DFT results

- TlCr3V2S8 (space group Cm, monoclinic): hybrid DFT (HSE06) calculated E_g 1.7 eV
- Cs2InPO4 (space group P213, cubic): hybrid DFT (HSE06) calculated E_g 4.0 eV
- Sc2SbO2 (space group I4/mmm, tetragonal): DFT (r2SCAN) calculated E_g 0.0 eV
- InGaAsP (space group Pmm2): G0W0 with spin-orbit coupling calculated E_g 1.1 eV
- Sr2RuH6 (space group Fm-3m, cubic): r2SCAN+rVV10 calculated E_g 2.5 eV
- V5P9 (space group Cm, monoclinic): hybrid DFT (HSE06) calculated E_g 0.0 eV
- Ag6Nb7S13F (space group P63): hybrid DFT (HSE06) calculated E_g 0.2 eV
- BaAu2SnTe4 (space group C2221, orthorhombic): hybrid DFT (HSE06) calculated E_g 1.0 eV
- InGe2Te4 (space group R-3m, rhombohedral): rVV10 calculated E_g 0.0 eV
- L21 TmPd2Sn: DFT (r2SCAN) (remark: 4f levels left out) calculated E_g 0.0 eV [lab value: band gap 0 eV (D0_3 (BiF3 type), a metal, no gap)]
- Mg3CdSb8 (space group P1): hybrid DFT (HSE06) calculated E_g 1.5 eV
- NF3 (space group F23): hybrid DFT (HSE06) calculated E_g 8.6 eV
- Ca3Hg3Sb4 (space group Cm, monoclinic): hybrid DFT (HSE06) calculated E_g 0.0 eV
- LaTaO4 (space group P21/c, monoclinic): DFT (r2SCAN) calculated E_g 4.4 eV
- LuAgZn2Te4 (space group R3m): r2SCAN+rVV10 calculated E_g 1.2 eV
- MoO3 (space group Pc, monoclinic): hybrid DFT (HSE06) calculated E_g 3.3 eV [lab value: MoO3 (α, orthorhombic): band gap 3.0 eV (bulk, approximate value)]
- MnP-type WP (space group Pnma): DFT (r2SCAN) calculated E_g 0.0 eV [lab value: band gap 0 eV (B31, a metal, no gap)]
- SnTe (space group P213, cubic): hybrid DFT (HSE06) calculated E_g 1.3 eV [lab value: SnTe (Fm-3m): band gap 0.2 eV]
- TaMo8Fe (space group P4mm, tetragonal): DFT (r2SCAN) calculated E_g 0.0 eV
- NaN3 (space group R-3m): DFT (r2SCAN) calculated E_g 4.5 eV
- KAlSb4 (space group Pnma, orthorhombic): hybrid DFT (HSE06) calculated E_g 0.7 eV
- Na2TaN2 (space group R-3m, rhombohedral): r2SCAN+rVV10 calculated E_g 0.0 eV
- Dy5S7 (space group C2/m): r2SCAN+rVV10 (remark: 4f levels left out) calculated E_g 0.0 eV
- rock salt EuO: hybrid DFT (HSE06) calculated E_g 0.0 eV [lab value: optical gap 1.1 eV (rocksalt, 4f-5d absorption edge)]
- K3NaO (space group Pm-3m, cubic): hybrid DFT (HSE06) calculated E_g 0.1 eV
- Mg5CdS6 (space group C2/m, monoclinic): hybrid DFT (HSE06) calculated E_g 3.1 eV
- In2WO6 (space group P321): hybrid DFT (HSE06) calculated E_g 4.2 eV
- rhombohedral BS: r2SCAN+rVV10 calculated E_g 2.2 eV [lab value: optical gap 3.1 eV (rhombohedral (r-BS), powder, absorption onset at 400 nm, p-type, UV-vis absorption)]
- Ti2Nb3Co4CuGe5 (space group R3m, rhombohedral): hybrid DFT (HSE06) calculated E_g 1.2 eV
- TiSn3O6 (space group R3, rhombohedral): hybrid DFT (HSE06) calculated E_g 2.5 eV
- SrPdH6 (space group F-43m, cubic): hybrid DFT (HSE06) calculated E_g 3.9 eV
- SbB3O6 (space group C2, monoclinic): G0W0 with spin-orbit coupling calculated E_g 6.5 eV